RuSi in P6₃/mmc, No. 194
functional: r²SCAN
calculated density: 7.581 g/cm3
mean nearest-neighbour distance: 2.423 Å
cell length a: 3.323 Å
unit cell dimension c: 5.918 Å
shortest distance between ruthenium and a neighbouring atom: 2.423 Å
expt.: RuSi (cubic): density 8.246 g/cm³

CrGa₁₂ in Im3̄, No. 204
functional: GGA-PBEsol
calculated density: 7.054 g/cm3
mean nearest-neighbour distance: 2.687 Å
cell length a: 7.479 Å
average Ga-site bond length (11 nearest neighbors): 2.792 Å

Pb₈SSe₇ in P6̄m2, No. 187
functional: HSE06
calculated density: 6.549 g/cm3
mean nearest-neighbour distance: 2.981 Å
cell length a: 5.163 Å
unit cell dimension c: 24.63 Å
average Pb-site bond length (4 nearest neighbors): 3.000 Å

SnMgS2 in I-42d
functional: HSE06
calculated density: 3.096 g/cm3
mean nearest-neighbour distance: 2.549 Å
cell length a: 6.221 Å
unit cell dimension c: 11.48 Å
average Sn-site bond length (4 nearest neighbors): 2.814 Å

Mn₅Ge in R32, No. 155
functional: GGA-PBEsol
remark: not the ground state
calculated density: 8.838 g/cm3
mean nearest-neighbour distance: 2.464 Å
cell length a: 4.287 Å
unit cell dimension c: 12.30 Å
average Mn-site bond length (12 nearest neighbors): 2.487 Å

Ti₃CoS₆ in R3, No. 146, R3-ordered, unlike-pair fraction 45%
functional: r²SCAN
calculated density: 3.778 g/cm3
mean nearest-neighbour distance: 2.402 Å
cell length a: 5.937 Å
unit cell dimension c: 34.12 Å

VIrCoGe in P4mm
functional: r²SCAN
calculated density: 11.88 g/cm3
mean nearest-neighbour distance: 2.515 Å
cell length a: 3.142 Å
unit cell dimension c: 5.307 Å
average Ir-site bond length (14 nearest neighbors): 2.777 Å

spinel Si₃N₄, -0.8% [110] uniaxial strain
functional: HSE06
calculated density: 4.092 g/cm3
mean nearest-neighbour distance: 1.793 Å
distance from nitrogen to the closest atom in its first coordination shell: 1.761 Å
maximum distance from N to its first-shell neighbors: 1.875 Å
average transverse strain: 0.130 %
expt.: unstrained Si3N4 (γ, spinel, Fd-3m): density 4.03 g/cm³

LaNiO3 in Pm-3m
functional: r²SCAN
calculated density: 7.403 g/cm3
mean nearest-neighbour distance: 2.060 Å
cell length a: 3.805 Å
average La-site bond length (12 nearest neighbors): 2.691 Å
expt.: LaNiO3 (rhombohedral, R-3c): density 7.219 g/cm³

BeZnSnGeP₄ in Ama2, No. 40
functional: HSE06
calculated density: 4.054 g/cm3
mean nearest-neighbour distance: 2.292 Å
cell length a: 7.639 Å
lattice parameter b: 7.651 Å
unit cell dimension c: 10.92 Å

Ba₂Y₂Sn₂O in I4/mmm, No. 139
functional: r²SCAN
calculated density: 5.485 g/cm3
mean nearest-neighbour distance: 2.861 Å
cell length a: 4.839 Å
unit cell dimension c: 18.25 Å
average Sn-site bond length (4 nearest neighbors): 3.252 Å

Sc6C3N2 in R-3m
functional: r²SCAN
calculated density: 3.292 g/cm3
mean nearest-neighbour distance: 2.112 Å
cell length a: 3.705 Å
unit cell dimension c: 42.49 Å
mean radius of the first coordination shell around the scandium site: 2.148 Å

Tl₂FeSnTe₄ in I4̄2m, No. 121
functional: r²SCAN
calculated density: 6.918 g/cm3
mean nearest-neighbour distance: 2.902 Å
cell length a: 8.609 Å
unit cell dimension c: 7.084 Å
average Fe-site bond length (4 nearest neighbors): 2.667 Å

ilmenite AgSbO3 in R-3
functional: r²SCAN
calculated density: 6.681 g/cm3
mean nearest-neighbour distance: 2.072 Å
cell length a: 5.342 Å
unit cell dimension c: 16.75 Å
average Sb-site bond length (3 nearest neighbors): 1.993 Å
expt.: a = 5.327 Å (powder, X-ray diffraction)

CaO, -1.2% biaxial strain parallel to (110)
functional: HSE06
calculated density: 3.431 g/cm3
mean nearest-neighbour distance: 2.370 Å
distance from oxygen to the closest atom in its first coordination shell: 2.370 Å
maximum distance from O to its first-shell neighbors: 2.393 Å
perpendicular strain ε⊥ along the (110) normal: 0.686 %
expt.: unstrained CaO (halite, Fm-3m): density 3.35 g/cm³ (calculated from molar volume)

Rb₂CsNbO₄ in I4̄, No. 82
functional: GGA-PBEsol
calculated density: 3.863 g/cm3
mean nearest-neighbour distance: 2.215 Å

Nb₃Ta₇ in C2/m, No. 12
functional: r²SCAN
calculated density: 14.21 g/cm3
mean nearest-neighbour distance: 2.849 Å
cell length a: 14.02 Å
lattice parameter b: 4.674 Å
unit cell dimension c: 5.726 Å
β (conventional cell): 105.7 °

SrLiBi in P6̄m2, No. 187
functional: r²SCAN
calculated density: 5.521 g/cm3
mean nearest-neighbour distance: 3.038 Å
cell length a: 4.777 Å
unit cell dimension c: 4.620 Å
average Li-site bond length (3 nearest neighbors): 2.758 Å

AuAg₅Sn₆ in P3̄m1, No. 164
functional: r²SCAN
calculated density: 8.682 g/cm3
mean nearest-neighbour distance: 2.827 Å
cell length a: 4.371 Å
unit cell dimension c: 16.74 Å
average Ag-site bond length (8 nearest neighbors): 2.865 Å

W₂RuAl₃ in R3̄m, No. 166
functional: r²SCAN
calculated density: 10.59 g/cm3
mean nearest-neighbour distance: 2.530 Å
cell length a: 5.061 Å
unit cell dimension c: 11.66 Å
average Ru-site bond length (6 nearest neighbors): 2.431 Å

NOFCl₂ in P2₁/c, No. 14
functional: r2SCAN+D3(BJ)
calculated density: 2.119 g/cm3
mean nearest-neighbour distance: 1.528 Å
cell length a: 8.853 Å
lattice parameter b: 4.994 Å
unit cell dimension c: 9.339 Å
β (conventional cell): 114.5 °

Li3SbSSe3 in R3m
functional: GGA-PBEsol
calculated density: 2.813 g/cm3
mean nearest-neighbour distance: 2.451 Å
cell length a: 8.685 Å
unit cell dimension c: 11.16 Å
average Sb-site bond length (4 nearest neighbors): 2.445 Å

Sn2Pt3S5Se5 in P3m1
functional: r2SCAN+D3(BJ)
calculated density: 6.989 g/cm3
mean nearest-neighbour distance: 2.517 Å
cell length a: 3.675 Å
unit cell dimension c: 27.98 Å
average Sn-site bond length (6 nearest neighbors): 2.599 Å

Mg2HgSe2Te in Cm
functional: HSE06
calculated density: 5.019 g/cm3
mean nearest-neighbour distance: 2.625 Å
cell length a: 14.47 Å
lattice parameter b: 4.386 Å
unit cell dimension c: 6.155 Å
β (conventional cell): 115.0 °

TiO2 in Fd-3m
functional: HSE06
calculated density: 1.848 g/cm3
mean nearest-neighbour distance: 1.800 Å
cell length a: 8.312 Å
average Ti-site bond length (4 nearest neighbors): 1.800 Å
expt.: TiO2 (rutile, P42/mnm): density 4.2 g/cm³

Cs₂Li₄MoO₆ in P3̄m1, No. 164
functional: HSE06
calculated density: 4.716 g/cm3
mean nearest-neighbour distance: 2.129 Å
cell length a: 5.927 Å
unit cell dimension c: 5.619 Å
average Mo-site bond length (6 nearest neighbors): 1.914 Å

CsNiF₃ in Pm3̄m, No. 221
functional: HSE06
remark: not the ground state
calculated density: 5.533 g/cm3
mean nearest-neighbour distance: 2.279 Å
cell length a: 4.210 Å
average Ni-site bond length (4 nearest neighbors): 2.105 Å

PdPtCu4Zn6 in I4/mmm
functional: r²SCAN
calculated density: 10.10 g/cm3
mean nearest-neighbour distance: 2.545 Å
average Pt-site bond length (14 nearest neighbors): 2.778 Å

MgAg2SiTeSe3 in Cm, Cm order with 50% unlike pairs
functional: r²SCAN
calculated density: 4.871 g/cm3
mean nearest-neighbour distance: 2.452 Å
cell length a: 12.11 Å
lattice parameter b: 8.383 Å
unit cell dimension c: 8.498 Å
β (conventional cell): 90.22 °

MgTi3C in Pm-3m
functional: r²SCAN
calculated density: 3.892 g/cm3
mean nearest-neighbour distance: 2.301 Å
cell length a: 4.250 Å
average Ti-site bond length (2 nearest neighbors): 2.125 Å

Sr₂MgCl₆ in C2/m, No. 12
functional: r2SCAN+D3(BJ)
calculated density: 3.076 g/cm3
mean nearest-neighbour distance: 2.632 Å
cell length a: 11.84 Å
lattice parameter b: 4.061 Å
unit cell dimension c: 9.264 Å
β (conventional cell): 91.43 °

TiW₂S₂Se₄ in P3m1, No. 156
functional: r2SCAN+D3(BJ)
calculated density: 7.138 g/cm3
mean nearest-neighbour distance: 2.497 Å
cell length a: 3.309 Å
unit cell dimension c: 19.52 Å
average W-site bond length (6 nearest neighbors): 2.531 Å